Calculated properties

When Ag7Ni2Sn2Sb in P-3m1 (pressure: 12 GPa) is calculated with r2SCAN meta-GGA, the volume is 16.1 Å³ per atom. We ran SCAN+rVV10 on HSbS2 in C2/m and found that its volume is 21.1 Å³ per atom. We ran r2SCAN meta-GGA on ScWB2 in Amm2 and found that its volume is 11.4 Å³ per atom. When Ba2BiPbS6 in P4/mmm is calculated with r2SCAN meta-GGA, the volume is 28.3 Å³ per atom. Experimentally, unstrained Gd2CuO4 (I4/mmm) has a volume of 12.75 Å³/atom (diffraction). When Gd2CuO4 in I4/mmm (-0.8% [100] uniaxial strain) is calculated with GGA-PBEsol, the volume is 12.5 Å³ per atom. We ran EAM (force field) on WCu3 in Fm-3m and found that its volume is 13.3 Å³ per atom. We ran PET-OMAD-S (machine-learned potential) on IrRhZnAl in P-43m and found that its volume is 13.2 Å³ per atom. We ran HISS on RuCo4Al5 in P4/mmm and found that its volume is 11.4 Å³ per atom. We ran MACE-MPA-0 (machine-learned potential) on MnFe2Pt9 in P4/mmm (remark: not the ground state) and found that its volume is 15.1 Å³ per atom. We ran GGA-PBEsol on RuCu3Al3 in R3m and found that its volume is 13.3 Å³ per atom. Experimentally, NiFe (P4/mmm) has a volume of 11.49 Å³/atom (diffraction). We ran r2SCAN meta-GGA on NiFe in P42/mmc (Pmmm initial structure) and found that its volume is 11.2 Å³ per atom. When Ni5Ag3 in Fmmm (-3.6% [100] uniaxial strain) is calculated with r2SCAN meta-GGA, the volume is 12.9 Å³ per atom. When InGaAl5P7 in R3m (+2% equibiaxial strain in (0001)) is calculated with GFN1-xTB (tight binding), the volume is 22.9 Å³ per atom. When Zn4S3Te in R3m is calculated with HSE06 hybrid DFT, the volume is 22.0 Å³ per atom. When MgZn2O3 in I-4m2 (-1% equibiaxial strain in (110)) is calculated with rigid-ion Morse (force field), the volume is 11.8 Å³ per atom. When Hg3S2Te in Cc (P1 ordering) is calculated with r2SCAN meta-GGA, the volume is 29.0 Å³ per atom.